Calculations on O₈PbSn₃ (Pm, no. 6) (-2% isotropic strain within the (001) plane) with CAM-B3LYP yield a strong-absorption onset (α = 10 μm⁻¹) of 5.769 eV, a reflectance R at λ = 589 nm of 9.421 %, a n(589 nm) of 1.886, an optical extinction coefficient at a wavelength of 589 nm of 0.000, a n(193 nm) of 2.227 and an optical extinction coefficient at a wavelength of 193 nm of 0.326.
Calculations on Ge₂N₄Si (I4̄2d, no. 122) with HSE yield a strong-absorption onset (α = 10 μm⁻¹) of 6.000 eV, a reflectance R at λ = 589 nm of 12.84 %, a n(589 nm) of 2.117, an optical extinction coefficient at a wavelength of 589 nm of 0.000, a n(193 nm) of 2.644 and an optical extinction coefficient at a wavelength of 193 nm of 0.246.
Calculations on HgTe₆Zn₅ (P1, no. 1) with GGA-PBEsol yield a strong-absorption onset (α = 10 μm⁻¹) of 1.652 eV, a reflectance R at λ = 589 nm of 48.34 %, a n(589 nm) of 5.045, a n(193 nm) of 1.055 and an optical extinction coefficient at a wavelength of 193 nm of 2.146.
Calculations on Lu₂MoN₆W (R3, no. 146) with r2SCAN+rVV10 yield a strong-absorption onset (α = 10 μm⁻¹) of 1.931 eV, a reflectance R at λ = 589 nm of 42.51 %, a n(589 nm) of 4.518, an optical extinction coefficient at a wavelength of 589 nm of 0.992, a n(193 nm) of 2.254 and an optical extinction coefficient at a wavelength of 193 nm of 1.565.
Calculations on body-centered cubic Ag₃O₄P (+0.75% isotropic strain within the (001) plane) with HSE yield a strong-absorption onset (α = 10 μm⁻¹) of 5.163 eV, a reflectance R at λ = 589 nm of 8.650 %, a n(589 nm) of 1.833, an optical extinction coefficient at a wavelength of 589 nm of 0.009, a n(193 nm) of 2.160 and an optical extinction coefficient at a wavelength of 193 nm of 0.456. Measurements on unstrained Ag3O4P (cubic H2_1, P-43n) find a refractive index of 1.975 (at 589 nm).
Calculations on ordered AlAs₀.₇₅Sb₀.₂₅ (I4̄2m, no. 121) with GGA-PBEsol yield a strong-absorption onset (α = 10 μm⁻¹) of 2.313 eV, a reflectance R at λ = 589 nm of 36.84 %, a n(589 nm) of 4.075, an optical extinction coefficient at a wavelength of 589 nm of 0.230, a n(193 nm) of 1.014 and an optical extinction coefficient at a wavelength of 193 nm of 2.467.
With HSE, we obtain for Ca₂H₂O₃ (P3̄m1, no. 164) (+1.6% strain along [112̄0], no Poisson relaxation) a strong-absorption onset (α = 10 μm⁻¹) of 6.665 eV, a reflectance R at λ = 589 nm of 6.197 %, a n(589 nm) of 1.663, an optical extinction coefficient at a wavelength of 589 nm of 0.000, a n(193 nm) of 2.012 and an optical extinction coefficient at a wavelength of 193 nm of 0.102.
With MGGAC, we obtain for BIrO₃ (R3̄c, no. 167) a strong-absorption onset (α = 10 μm⁻¹) of 3.259 eV, a reflectance R at λ = 589 nm of 16.24 %, a n(589 nm) of 2.350, an optical extinction coefficient at a wavelength of 589 nm of 0.000, a n(193 nm) of 2.499 and an optical extinction coefficient at a wavelength of 193 nm of 0.323.
With HISS, we obtain for Xe (Im-3m) (at 1 GPa) a strong-absorption onset (α = 10 μm⁻¹) of 8.622 eV, a reflectance R at λ = 589 nm of 5.325 %, a n(589 nm) of 1.600, an optical extinction coefficient at a wavelength of 589 nm of 0.000, a n(193 nm) of 1.798 and an optical extinction coefficient at a wavelength of 193 nm of 0.000. In the lab, Xe (solid, Fm-3m) at ambient pressure shows a refractive index of 1.49 (at 488 nm, 60 K).
With revTPSS, we obtain for BeCaO₂ (I4̄2d, no. 122) (+0.5% isotropic strain within the (001) plane) a strong-absorption onset (α = 10 μm⁻¹) of 5.713 eV, a reflectance R at λ = 589 nm of 10.45 %, a n(589 nm) of 1.955, an optical extinction coefficient at a wavelength of 589 nm of 0.000, a n(193 nm) of 2.545 and an optical extinction coefficient at a wavelength of 193 nm of 0.682.
With HSE, we obtain for CCuNO (P6₃mc, no. 186) a strong-absorption onset (α = 10 μm⁻¹) of 4.884 eV, a reflectance R at λ = 589 nm of 10.10 %, a n(589 nm) of 1.932, an optical extinction coefficient at a wavelength of 589 nm of 0.000, a n(193 nm) of 1.712 and an optical extinction coefficient at a wavelength of 193 nm of 0.951.
With rMGGAC, we obtain for SeTeZr (I2₁2₁2₁, no. 24) a strong-absorption onset (α = 10 μm⁻¹) of 2.143 eV, a reflectance R at λ = 589 nm of 28.00 %, a n(589 nm) of 3.188, an optical extinction coefficient at a wavelength of 589 nm of 0.416, a n(193 nm) of 1.327 and an optical extinction coefficient at a wavelength of 193 nm of 0.998.
With r²SCAN, we obtain for CsTaAs2O8 (C2/m) a strong-absorption onset (α = 10 μm⁻¹) of 4.631 eV, a reflectance R at λ = 589 nm of 8.547 %, a n(589 nm) of 1.826, an optical extinction coefficient at a wavelength of 589 nm of 0.000 and a n(193 nm) of 1.804.
Calculations on BaHMgN (P6₃mc, no. 186) with HSE yield a strong-absorption onset (α = 10 μm⁻¹) of 3.059 eV, a reflectance R at λ = 589 nm of 18.33 %, a n(589 nm) of 2.497, an optical extinction coefficient at a wavelength of 589 nm of 0.000, a n(193 nm) of 1.821 and an optical extinction coefficient at a wavelength of 193 nm of 1.246.
Calculations on Pb5Ge3O8 (I4mm) with HSE yield a strong-absorption onset (α = 10 μm⁻¹) of 3.131 eV, a reflectance R at λ = 589 nm of 21.71 %, a n(589 nm) of 2.745, an optical extinction coefficient at a wavelength of 589 nm of 0.012, a n(193 nm) of 1.821 and an optical extinction coefficient at a wavelength of 193 nm of 1.629.
Calculations on HfPt₂Se₆ (C2/m, no. 12) with MGGAC yield a strong-absorption onset (α = 10 μm⁻¹) of 1.663 eV, a reflectance R at λ = 589 nm of 39.56 %, a n(589 nm) of 4.029, a n(193 nm) of 2.102 and an optical extinction coefficient at a wavelength of 193 nm of 1.155.
With HSE06+D3(BJ), we obtain for N (Pa3̄, no. 205) a strong-absorption onset (α = 10 μm⁻¹) of 10.36 eV, a reflectance R at λ = 589 nm of 2.415 %, a n(589 nm) of 1.368, an optical extinction coefficient at a wavelength of 589 nm of 0.000, a n(193 nm) of 1.448 and an optical extinction coefficient at a wavelength of 193 nm of 0.000. Measurements on N2 (Pa-3) find a refractive index of 1.21 (film, at 632.8 nm, 20 K, double-laser interferometry during growth).
Calculations on OSr₂Te (P4/nmm, no. 129) (at a pressure of 2 GPa) with r²SCAN yield a strong-absorption onset (α = 10 μm⁻¹) of 3.473 eV, a reflectance R at λ = 589 nm of 16.92 %, a n(589 nm) of 2.398, an optical extinction coefficient at a wavelength of 589 nm of 0.000, a n(193 nm) of 1.907 and an optical extinction coefficient at a wavelength of 193 nm of 1.689.
With mTASK, we obtain for C₂HfSi (R3m, no. 160) (uniaxial strain ∥ [0001]: +2.25%) a strong-absorption onset (α = 10 μm⁻¹) of 2.471 eV, a reflectance R at λ = 589 nm of 28.48 %, a n(589 nm) of 3.280, an optical extinction coefficient at a wavelength of 589 nm of 0.167, a n(193 nm) of 2.307 and an optical extinction coefficient at a wavelength of 193 nm of 1.757.
With GW (G0W0@HSE06), we obtain for O₃TiZn (Pnma, no. 62) a strong-absorption onset (α = 10 μm⁻¹) of 4.350 eV, a reflectance R at λ = 589 nm of 16.82 %, a n(589 nm) of 2.390, an optical extinction coefficient at a wavelength of 589 nm of 0.000, a n(193 nm) of 1.874 and an optical extinction coefficient at a wavelength of 193 nm of 1.486.
With evGW@r2SCAN, we obtain for GeLi₈O₈Sn (Amm2, no. 38) a strong-absorption onset (α = 10 μm⁻¹) of 7.121 eV, a reflectance R at λ = 589 nm of 5.461 %, a n(589 nm) of 1.610, an optical extinction coefficient at a wavelength of 589 nm of 0.000, a n(193 nm) of 1.828 and an optical extinction coefficient at a wavelength of 193 nm of 0.000.
With HSE, we obtain for As₂BaHfO₈ (P3̄m1, no. 164) (with the lattice vectors of BaHfP₂O₈) a strong-absorption onset (α = 10 μm⁻¹) of 7.363 eV, a reflectance R at λ = 589 nm of 7.272 %, a n(589 nm) of 1.738, an optical extinction coefficient at a wavelength of 589 nm of 0.000, a n(193 nm) of 2.055 and an optical extinction coefficient at a wavelength of 193 nm of 0.005.
Calculations on MgZnC (P42/mmc) with GGA-PBEsol yield a strong-absorption onset (α = 10 μm⁻¹) of 1.720 eV, a reflectance R at λ = 589 nm of 37.61 %, a n(589 nm) of 3.969, an optical extinction coefficient at a wavelength of 589 nm of 0.870, a n(193 nm) of 1.753 and an optical extinction coefficient at a wavelength of 193 nm of 2.710.
With evGW0@r2SCAN, we obtain for Ca₃Cu₂Mg₂P₄ (P3̄m1, no. 164) a strong-absorption onset (α = 10 μm⁻¹) of 2.503 eV, a reflectance R at λ = 589 nm of 32.44 %, a n(589 nm) of 3.643, an optical extinction coefficient at a wavelength of 589 nm of 0.121, a n(193 nm) of 1.822 and an optical extinction coefficient at a wavelength of 193 nm of 2.279.
Calculations on BaZrGeO5 (C2/c) with N12-SX yield a strong-absorption onset (α = 10 μm⁻¹) of 6.570 eV, a reflectance R at λ = 589 nm of 9.046 %, a n(589 nm) of 1.860, an optical extinction coefficient at a wavelength of 589 nm of 0.000, a n(193 nm) of 2.445 and an optical extinction coefficient at a wavelength of 193 nm of 0.099.
Calculations on C₂CaO₆Sn (R3̄, no. 148) with PBE0-1/3 yield a strong-absorption onset (α = 10 μm⁻¹) of 6.252 eV, a reflectance R at λ = 589 nm of 7.518 %, a n(589 nm) of 1.756, an optical extinction coefficient at a wavelength of 589 nm of 0.000, a n(193 nm) of 2.797 and an optical extinction coefficient at a wavelength of 193 nm of 0.664.
Calculations on Cs₂F₆LiRh (Fm3̄m, no. 225) (with the lattice vectors of Rb₂LiRhF₆) with r2SCANh yield a strong-absorption onset (α = 10 μm⁻¹) of 6.887 eV, a reflectance R at λ = 589 nm of 6.596 %, a n(589 nm) of 1.691, an optical extinction coefficient at a wavelength of 589 nm of 0.000, a n(193 nm) of 2.040 and an optical extinction coefficient at a wavelength of 193 nm of 0.073.
With evGW0@r2SCAN, we obtain for CdHgSe₈Si₂Tl₄ (P4̄2m, no. 111) a strong-absorption onset (α = 10 μm⁻¹) of 2.698 eV, a reflectance R at λ = 589 nm of 26.34 %, a n(589 nm) of 3.109, a n(193 nm) of 1.809 and an optical extinction coefficient at a wavelength of 193 nm of 2.077.
With HSE, we obtain for pyrochlore Lu₂O₇Pt₂ a strong-absorption onset (α = 10 μm⁻¹) of 4.506 eV, a reflectance R at λ = 589 nm of 17.77 %, a n(589 nm) of 2.457, an optical extinction coefficient at a wavelength of 589 nm of 0.000, a n(193 nm) of 1.836 and an optical extinction coefficient at a wavelength of 193 nm of 1.491.
Calculations on Br₂Ga (C2/m, no. 12) (at a pressure of 1.5 GPa) with DD-PBE0 yield a strong-absorption onset (α = 10 μm⁻¹) of 4.279 eV, a reflectance R at λ = 589 nm of 12.44 %, a n(589 nm) of 2.090, an optical extinction coefficient at a wavelength of 589 nm of 0.000, a n(193 nm) of 2.397 and an optical extinction coefficient at a wavelength of 193 nm of 0.875.
Calculations on Cs₂PbS₄Zn₂ (C2/m, no. 12) ((001) biaxial strain, ε_∥ = +1.6%, ε_⊥ = 0) with GGA-PBEsol yield a strong-absorption onset (α = 10 μm⁻¹) of 2.879 eV, a reflectance R at λ = 589 nm of 23.51 %, a n(589 nm) of 2.882, an optical extinction coefficient at a wavelength of 589 nm of 0.033, a n(193 nm) of 2.000 and an optical extinction coefficient at a wavelength of 193 nm of 1.496.
Calculations on Y2SiCrO8 (I-4) (at 6 GPa) with HSE yield a strong-absorption onset (α = 10 μm⁻¹) of 2.292 eV, a reflectance R at λ = 589 nm of 21.50 %, a n(589 nm) of 2.725, an optical extinction coefficient at a wavelength of 589 nm of 0.096, a n(193 nm) of 1.935 and an optical extinction coefficient at a wavelength of 193 nm of 0.743.